Calculated properties

With DFT-r2SCAN, we obtain for an isolated B solute atom in Ti₂Mo₂C₃ (C2/m) a heat of solution of B on C's site of -0.25 eV, a heat of solution of B on C's site at saturation of 0.87 eV and a change of volume by one atom of B on C's site of 1.7 Å³. With DFT-r2SCAN, we obtain for a (001)-oriented Nd₂SiS surface (I4₁/amd) (remark: on (001), C next to Nd, H to Nd and Si) a barrier to splitting gaseous CH4 in r2SCAN of 1.306 eV, a barrier to splitting adsorbed CH4 in r2SCAN of 1.46 eV, a transition-state energy for splitting CH4 in r2SCAN of 1.31 eV and an energy of CH4's fragments side by side in r2SCAN of 0.97 eV. Calculations on a (101̄1)-oriented Cr₂GeC MAX phase surface with DFT-r2SCAN yield a surface energy of 1.7 J/m². With r2SCAN+rVV10, we obtain for AgCd2AlTe4 (I-4) a net magnetic moment of 0.0 μB per atom. Calculations on GeAs₂Se₄ (R3̄m) with DFT-HSE06 yield a calculated least direct gap of 0.68 eV and a calculated band gap with spin-orbit coupling of 0.62 eV. With the RPA on formation and cohesion (on r2SCAN's orbitals), we obtain for CaGa₂ (P6₃/mmc) a formation energy by the RPA of -0.52 eV per atom and a cohesive energy by the RPA of 2.85 eV per atom. In experiments on CaGa2 (P63/mmc), the formation enthalpy is -116 kJ/mol (give or take 0.05, at 298 K, by liquid-gallium solution calorimetry). Calculations on PrCd₃P₃ (P6₃/mmc) with DFT-r2SCAN yield a density of 5.61 g/cm³ and an energy above competing phases of -18 meV/atom. Calculations on TiO(SO₄) (C2/c) with DFT-r2SCAN yield a depth of the self-trapped hole's level of 2.39 eV and a hole self-trapping energy of 1.031 eV. Calculations on Cu₂ZnSiS₄ (Pc) with DFT-r2SCAN yield a formation energy of -0.7 eV per atom. With DFT-r2SCAN, we obtain for Li₂AlBO₄ (I4̄) a bulk modulus of 128 GPa. Calculations on a (010)-oriented Ta₂NbC₃ surface (Immm) with DFT-r2SCAN yield a surface energy of 1.7 J/m². With DFT-PBEsol, we obtain for a (130)-oriented ThGe₂ surface (Cmmm) a work function of 4.0 eV. With DFT-r2SCAN, we obtain for Ti3MoB4 (Amm2) a formation energy of -0.9 eV per atom. With DFT-r2SCAN, we obtain for Rh₃Ge₄ (Pnma) a shear modulus of 71 GPa and a Young's modulus of 187 GPa. With RPBE, we obtain for the (110) surface of Co2MnGe (Fm-3m) a surface energy of 1.7 J/m². Calculations on Mo₃Ni₃N (Fd3̄m) with r2SCAN+rVV10 yield a formation energy of -0.2 eV per atom. With HSE06 with spin-orbit coupling, we obtain for Ba₃Mg₂Bi₄ (C2/m) a narrowing of HSE06's band gap by spin-orbit coupling of 0.00 eV. With DFT-r2SCAN, we obtain for Ba₃Fe₁₀SnO₂₀ (C2/m) a bulk modulus of 103 GPa. With DFT-HSE06, we obtain for ScAlCO (P6₃mc) a volume of 12 Å³ per atom. When ScAlCO (R-3m) is measured, the volume is 11.55 Å³/atom (293 K, diffraction). Calculations on an isolated Sr solute atom in Hf₆N (P3̄1m) with DFT-r2SCAN yield a heat of solution of Sr of 3.03 eV, a heat of solution of Sr at saturation of 3.03 eV and a change of volume by one atom of Sr of 10.6 Å³. Calculations on the (100) surface of rock-salt ZrN (Fm-3m) with DFT-r2SCAN yield an adsorption energy of whole H2 in r2SCAN of -0.14 eV. With DFT-r2SCAN, we obtain for Ba₄Mn₃TiO₁₂ (R3̄m) a shear modulus of 77 GPa and a Young's modulus of 194 GPa. Calculations on Y₂Ni₁₂As₇ (P6̄) with DFT-r2SCAN yield a density of 8.20 g/cm³, an energy above competing phases of -6 meV/atom, a cohesive energy of 4.56 eV/atom and a states at Fermi level of 0.51 per eV per atom. With DFT-HSE06, we obtain for K₃Ca₂TaO₆ (C2/m) a calculated band gap of 5.7 eV. Calculations on Ni3RhGe4 (P21/m) with DFT-r2SCAN yield a formation energy of -0.3 eV per atom. Calculations on OsIn32As7P24 (P2) with r2SCAN+rVV10 (remark: the magnetic order is undecided) yield a net magnetic moment of 0.0 μB per atom. Calculations on Cd₄BeSe₅ (I4̄) with DFT (LDA) yield a calculated band gap of 0.9 eV. With r2SCAN+U, we obtain for NiGeTeO₆ (P4₂nm) a largest atomic moment of 1.70 μB, a magnetisation of 0.00 T and a lead of parallel spins over the best other order of -7 meV per magnetic atom. With DFT-HSE06, we obtain for Ca₄ZrN₄ (P1̄) a net magnetic moment of 0.0 μB per atom. Calculations on PdSeS (P2₁2₁2₁) with DFT-HSE06 yield a calculated band gap of 0.8 eV. In experiments on PdSeS (PdS2 type), the band gap is 0.65 eV. With DFT-r2SCAN, we obtain for ScB₃O₆ (Ibam) a volume of 9 Å³ per atom. Calculations on a (021)-oriented Zn₁₆Se₁₅Br surface (Cm) with DFT-r2SCAN yield a surface energy of 0.3 J/m².